Q: What does PBE+D3 give for La2O2Te (I4/mmm)?
A: The unit-cell edge length a is 4.101 Å and the unit-cell edge length c is 12.996 Å.
In experiments on La2O2Te (I4/mmm), a = 4.119, c = 13.085 Å (powder X-ray diffraction).

Q: What does vdW-DF-cx give for KV4O10 (Cmcm)?
A: The unit-cell edge length a is 3.669 Å, the lattice constant b is 11.372 Å and the unit-cell edge length c is 18.886 Å.
When it is measured, a = 3.678, b = 11.612, c = 18.633 Å (diffraction, on the paper's own axes).

Q: What does r2SCAN+D3 give for Hg2SO4 (P2/c)?
A: The unit-cell edge length a is 6.297 Å, the lattice constant b is 4.410 Å, the unit-cell edge length c is 8.387 Å and the β is 92.39 °.
As measured, Hg2SO4 (P2/c) has a = 6.277, b = 4.429, c = 8.36 Å (single crystal, 295 K, single-crystal X-ray diffraction, on the paper's own axes).

Task: estimate the BEEF-vdW result for Ba2ZnV2O8 (P21/c).
Answer: unit-cell edge length a 8.143 Å, lattice constant b 16.462 Å, unit-cell edge length c 6.237 Å and β 90.35 °

Task: estimate the DFT-PBEsol result for rocksalt ZrC.
Answer: unit-cell edge length a 4.669 Å
Experimentally, ZrC (Fm-3m) has a = 4.688 Å.

Task: estimate the RPBE result for antifluorite Li2Te (Fm-3m).
Answer: unit-cell edge length a 6.605 Å
When Li2Te (Fm-3m) is measured, a = 6.5 Å (fluorite, X-ray diffraction).

Q: What does rev-vdW-DF2 give for SnP2S6 (R3)?
A: The unit-cell edge length a is 6.034 Å and the unit-cell edge length c is 19.344 Å.
Experiment gives SnP2S6 (R3) a = 5.999, c = 19.424 Å (layered rhombohedral R3, hexagonal setting).

Task: estimate the r2SCAN+rVV10 result for antifluorite K2Te.
Answer: unit-cell edge length a 8.120 Å
When it is measured, a = 8.168 Å (antifluorite).

Task: estimate the vdW-DF3-opt2 result for 1T-PdTe2.
Answer: unit-cell edge length a 4.070 Å and unit-cell edge length c 5.143 Å
Experiment gives it a = 4.037, c = 5.13 Å (X-ray diffraction).

Task: estimate the hybrid DFT (HSE06) result for Mo2S3 (P21/m).
Answer: unit-cell edge length a 6.066 Å, lattice constant b 3.182 Å, unit-cell edge length c 8.651 Å and β 102.62 °

Task: estimate the r2SCAN+rVV10 result for RbPb2Cl5 (P21/c).
Answer: unit-cell edge length a 8.969 Å, lattice constant b 7.933 Å, unit-cell edge length c 12.452 Å and β 90.12 °

Q: What does SCAN give for rocksalt LaS (Fm-3m)?
A: The unit-cell edge length a is 5.879 Å.
Experimentally, LaS (Fm-3m) has a = 5.857 Å (rocksalt, powder XRD).

Q: What does DFT-PBEsol give for Sr(OH)2 (Pnma)?
A: The unit-cell edge length a is 9.793 Å, the lattice constant b is 3.883 Å and the unit-cell edge length c is 5.927 Å.

Q: What does hybrid DFT (HSE06) give for perite PbBiO2Cl?
A: The unit-cell edge length a is 5.649 Å, the lattice constant b is 12.601 Å and the unit-cell edge length c is 5.582 Å.
As measured, PbBiO2Cl (Cmcm) has a = 5.627, b = 12.425, c = 5.575 Å (diffraction, on the paper's own axes).

Q: What does RPBE give for tetragonal BiOI (P4/nmm) (remark: it relaxed far from the starting structure)?
A: The unit-cell edge length a is 4.072 Å and the unit-cell edge length c is 11.505 Å.
When it is measured, a = 4.018, c = 9.168 Å (tetragonal).

Q: What does r2SCAN+rVV10 give for NaBaP3O9 (P212121)?
A: The unit-cell edge length a is 5.698 Å, the lattice constant b is 11.010 Å and the unit-cell edge length c is 12.233 Å.
As measured, it has a = 5.785, b = 11.055, c = 12.278 Å (diffraction, on the paper's own axes).

Task: estimate the DFT-PBE result for Co2B (I4/mcm).
Answer: unit-cell edge length a 4.949 Å
In experiments on Co2B (I4/mcm), a = 5.016, c = 4.22 Å (CuAl2 type, X-ray powder diffraction).

Task: estimate the DFT (LDA) result for perovskite SmScO3.
Answer: unit-cell edge length a 5.701 Å, lattice constant b 7.835 Å and unit-cell edge length c 5.433 Å
When it is measured, a = 5.759, b = 7.963, c = 5.528 Å (orthorhombic perovskite, Pnma setting, powder X-ray diffraction, on the paper's own axes).

Q: What does rVV10 give for AlB2-type UB2?
A: The unit-cell edge length a is 3.117 Å and the unit-cell edge length c is 4.047 Å.
In experiments on it, a = 3.129, c = 3.989 Å (hexagonal).

Task: estimate the RPBE result for β-SrCN2 (R-3m).
Answer: unit-cell edge length a 4.072 Å and unit-cell edge length c 15.250 Å
Experiment gives SrCN2 (R-3m) a = 3.973, c = 15.028 Å (293 K, diffraction).

Q: What does r2SCANh give for beta-pyrochlore RbOs2O6?
A: The unit-cell edge length a is 10.086 Å.
In the lab, RbOs2O6 (Fd-3m) shows a = 10.114 Å (β-pyrochlore).

Task: estimate the DFT-PBEsol result for YCl3 (C2/m).
Answer: unit-cell edge length a 6.874 Å, lattice constant b 11.884 Å, unit-cell edge length c 6.753 Å and β 109.01 °
When YCl3 (C2/m) is measured, a = 6.92, b = 11.94, c = 6.44 Å (diffraction, on the paper's own axes).

Q: What does rVV10 give for Ti2CS (P63/mmc)?
A: The unit-cell edge length a is 3.228 Å and the unit-cell edge length c is 11.317 Å.
In the lab, it shows a = 3.208, c = 11.21 Å (powder, 298 K, synchrotron X-ray diffraction).

Q: What does B3LYP give for KCN (Pmmn)?
A: The unit-cell edge length a is 4.270 Å, the lattice constant b is 6.255 Å and the unit-cell edge length c is 5.326 Å.
In the lab, it shows a = 4.2 Å (neutron diffraction, on the paper's own axes).